- CuO (space group P4₂/mmc, No. 131), +1% isotropic strain within the (001) plane: LDA cell length a 2.888 angstrom, lattice constant c 5.018 angstrom, mass density 6.310 g cm⁻³, mean nearest-neighbour (NN) spacing 1.913 angstrom, minimum first-shell coordination distance d_min of Cu 1.913 angstrom, d_max from Cu to its first coordination shell 1.913 angstrom; vs measured: unstrained CuO (tenorite, C2/c): density = 6.4 g/cm³
- RuCo (space group P3m1), +2% biaxial strain in the (0001) plane: PBEsol cell length a 2.667 angstrom, lattice constant c 15.93 angstrom, mass density 10.84 g cm⁻³, mean nearest-neighbour (NN) spacing 2.495 angstrom, minimum first-shell coordination distance d_min of Co 2.422 angstrom, d_max from Co to its first coordination shell 2.667 angstrom
- O3-CrKS₂, non-spin-polarized: r2SCAN cell length a 3.498 angstrom, lattice constant c 21.36 angstrom, mass density 3.417 g cm⁻³, mean nearest-neighbour (NN) spacing 2.551 angstrom; vs measured: CrKS2 (F5_1, R-3m): a = 3.62, c = 21.16 Å
- HfZrCSe (space group R3m), +2.4% biaxial strain in the (0001) plane: PBEsol cell length a 3.516 angstrom, lattice constant c 18.40 angstrom, mass density 9.121 g cm⁻³, mean nearest-neighbour (NN) spacing 2.437 angstrom, minimum first-shell coordination distance d_min of Se 2.780 angstrom, d_max from Se to its first coordination shell 2.813 angstrom
- NiSi (space group Pmmn, No. 59), +0.75% isotropic strain within the (001) plane: PBE cell length a 3.055 angstrom, b 3.296 angstrom, lattice constant c 4.700 angstrom, mass density 6.091 g cm⁻³, mean nearest-neighbour (NN) spacing 2.348 angstrom, minimum first-shell coordination distance d_min of Ni 2.348 angstrom; vs measured: NiSi (Pmmn): a = 3.021 Å (synchrotron powder XRD, on the paper's own axes); unstrained NiSi (orthorhombic, Pnma): density = 5.97 g/cm³ (calculated from X-ray lattice constants)
- BaCaZr2O6 (space group P4/mmm): PBE cell length a 4.176 angstrom, lattice constant c 8.348 angstrom, mass density 5.200 g cm⁻³, mean nearest-neighbour (NN) spacing 2.244 angstrom
- Al₂GaN₃ (space group Cm, No. 8), [100] axis strained uniaxially by -2.4%: PBE cell length a 11.30 angstrom, b 3.174 angstrom, lattice constant c 7.516 angstrom, mass density 4.222 g cm⁻³, mean nearest-neighbour (NN) spacing 1.904 angstrom, minimum first-shell coordination distance d_min of Al 1.886 angstrom
- Ni₈GeSi₇ (space group Pm, No. 6): r2SCAN cell length a 5.174 angstrom, b 3.328 angstrom, lattice constant c 11.22 angstrom, mass density 6.353 g cm⁻³, mean nearest-neighbour (NN) spacing 2.273 angstrom, cell angle beta (conventional cell) 90.04 degrees
- MnDy₆Si₂S₁₄ (space group P3, No. 143): PBE cell length a 9.861 angstrom, lattice constant c 5.676 angstrom
- AgCuS (space group Cmcm), +1.5% biaxial strain in the (001) plane: PBE cell length a 4.033 angstrom, b 6.940 angstrom, lattice constant c 8.358 angstrom, mass density 5.777 g cm⁻³, mean nearest-neighbour (NN) spacing 2.348 angstrom, minimum first-shell coordination distance d_min of Cu 2.306 angstrom; vs measured: AgCuS (Cmcm): a = 4.06, b = 6.66, c = 7.99 Å (diffraction, on the paper's own axes); unstrained AgCuS (stromeyerite, Cmcm): density = 6.26 g/cm³
- rock-salt AgCl (space group Fm-3m), started as rocksalt: PBEsol cell length a 5.445 angstrom, mass density 5.898 g cm⁻³, mean nearest-neighbour (NN) spacing 2.722 angstrom, minimum Ag–neighbor distance d_min 2.722 angstrom; vs measured: a = 5.549 Å (chlorargyrite), density = 5.56 g/cm³ (cerargyrite, given as specific gravity)
- Ge2Si3C3Sn2 (space group R3m): PBEsol cell length a 3.590 angstrom, lattice constant c 44.65 angstrom, mass density 5.028 g cm⁻³, mean nearest-neighbour (NN) spacing 2.096 angstrom, minimum first-shell coordination distance d_min of Sn 2.182 angstrom, d_max from Sn to its first coordination shell 2.197 angstrom
- VSn₂O₄ (space group P4₂/mbc, No. 135): PBE+U cell length a 8.501 angstrom, lattice constant c 6.078 angstrom
- InSe (space group I4/mcm, No. 140): PBEsol cell length a 7.931 angstrom, lattice constant c 6.729 angstrom, mass density 6.083 g cm⁻³, mean nearest-neighbour (NN) spacing 2.807 angstrom, minimum In–neighbor distance d_min 2.621 angstrom; vs measured: InSe (phase not stated): density = 5.55 g/cm³
- Al₂FeLa₃O₉ (space group P4/mmm, No. 123), -3.6% isotropic strain within the (001) plane: PBEsol cell length a 3.639 angstrom, lattice constant c 11.72 angstrom, mass density 7.176 g cm⁻³, mean nearest-neighbour (NN) spacing 1.994 angstrom, minimum first-shell coordination distance d_min of O 1.819 angstrom, d_max from O to its first coordination shell 1.985 angstrom
- In₂NAs (space group P-4m2, No. 115), under 4 GPa pressure: PBE cell length a 3.903 angstrom, lattice constant c 5.526 angstrom, mass density 6.285 g cm⁻³, mean nearest-neighbour (NN) spacing 2.321 angstrom, mean distance d_avg of the 4 nearest atoms from the N site 2.240 angstrom
- Cd₅S₃Se₂ (space group Cm, No. 8), +3% isotropic strain within the (001) plane: PBE cell length a 14.58 angstrom, b 4.394 angstrom, lattice constant c 10.39 angstrom, mass density 4.835 g cm⁻³, mean nearest-neighbour (NN) spacing 2.607 angstrom, minimum first-shell coordination distance d_min of Cd 2.582 angstrom
- SnVS₄ (space group P-3m1, No. 164), [1-100] axis strained uniaxially by -0.5%: PBE+D3(BJ) cell length a 3.464 angstrom, lattice constant c 11.26 angstrom, mass density 4.212 g cm⁻³, mean nearest-neighbour (NN) spacing 2.467 angstrom, minimum first-shell coordination distance d_min of V 2.406 angstrom, d_max from V to its first coordination shell 2.412 angstrom
- Bi₂NbO₆ (space group Pbca, No. 61), under 5 GPa pressure: r2SCAN cell length a 5.354 angstrom, b 5.303 angstrom, lattice constant c 16.21 angstrom, mass density 8.759 g cm⁻³, mean nearest-neighbour (NN) spacing 2.083 angstrom, minimum first-shell coordination distance d_min of Bi 2.234 angstrom; vs measured: Bi2NbO6 (Pbca): a = 5.426, b = 16.656, c = 5.428 Å (295 K, diffraction, on the paper's own axes)
- Si2C (space group P3m1): PBEsol cell length a 3.058 angstrom, lattice constant c 18.68 angstrom, mass density 2.993 g cm⁻³, mean nearest-neighbour (NN) spacing 1.985 angstrom, minimum first-shell coordination distance d_min of Si 1.875 angstrom, d_max from Si to its first coordination shell 2.608 angstrom
- Mo₂S₃Te (space group Imm2, No. 44), +0.75% isotropic strain within the (010) plane: PBE+D3(BJ) cell length a 3.257 angstrom, b 25.33 angstrom, lattice constant c 5.607 angstrom, mass density 5.967 g cm⁻³, mean nearest-neighbour (NN) spacing 2.455 angstrom, minimum first-shell coordination distance d_min of Te 2.691 angstrom
- W₃V₂N₅ (space group P-6m2, No. 187): PBE cell length a 2.830 angstrom, lattice constant c 14.02 angstrom, mass density 12.36 g cm⁻³, mean nearest-neighbour (NN) spacing 2.139 angstrom
- Si₂CGe (space group Pmn2₁, No. 31): LDA cell length a 3.365 angstrom, b 7.120 angstrom, lattice constant c 4.840 angstrom, mass density 4.033 g cm⁻³, mean nearest-neighbour (NN) spacing 2.006 angstrom
- Ba2LaTaO6 (space group R-3), +3% biaxial strain in the (0001) plane: PBE cell length a 6.386 angstrom, lattice constant c 14.57 angstrom, mass density 6.686 g cm⁻³, mean nearest-neighbour (NN) spacing 2.238 angstrom, minimum first-shell coordination distance d_min of O 2.037 angstrom, d_max from O to its first coordination shell 2.037 angstrom
- Ti2Ru3RhAl2 (space group P4/mmm): r2SCAN cell length a 3.046 angstrom, lattice constant c 12.03 angstrom, mass density 8.267 g cm⁻³, mean nearest-neighbour (NN) spacing 2.586 angstrom, minimum first-shell coordination distance d_min of Al 2.573 angstrom, d_max from Al to its first coordination shell 3.046 angstrom
- MoW₃ (space group P2/m, No. 10): PBEsol cell length a 2.735 angstrom, b 4.443 angstrom, lattice constant c 5.218 angstrom, mass density 17.22 g cm⁻³, mean nearest-neighbour (NN) spacing 2.723 angstrom, cell angle beta (conventional cell) 100.1 degrees
- WMoS4 (space group R3m), -2.4% biaxial strain in the (0001) plane: PBE+D3(BJ) cell length a 3.079 angstrom, lattice constant c 36.53 angstrom, mass density 6.777 g cm⁻³, mean nearest-neighbour (NN) spacing 2.388 angstrom, minimum first-shell coordination distance d_min of S 2.384 angstrom, d_max from S to its first coordination shell 2.393 angstrom
- PtCr₇O₁₂ (space group R-3, No. 148): PBE+U cell length a 10.36 angstrom, lattice constant c 6.527 angstrom
- YVAl6 (space group Fmm2): PBEsol cell length a 5.638 angstrom, b 5.639 angstrom, lattice constant c 16.80 angstrom, mass density 3.752 g cm⁻³, mean nearest-neighbour (NN) spacing 2.749 angstrom
- SnZr₂Hf₂S₁₀ (space group P-3m1, No. 164): PBE+D3(BJ) cell length a 3.627 angstrom, lattice constant c 28.73 angstrom, mass density 4.965 g cm⁻³, mean nearest-neighbour (NN) spacing 2.554 angstrom, minimum first-shell coordination distance d_min of Hf 2.546 angstrom, d_max from Hf to its first coordination shell 2.547 angstrom
- Pb2ZrSnO6 (space group P4mm): PBEsol cell length a 4.121 angstrom, lattice constant c 8.294 angstrom, mass density 8.493 g cm⁻³, mean nearest-neighbour (NN) spacing 2.141 angstrom
- In₂V₃NbB (space group Fd-3m, No. 227): PBE cell length a 12.11 angstrom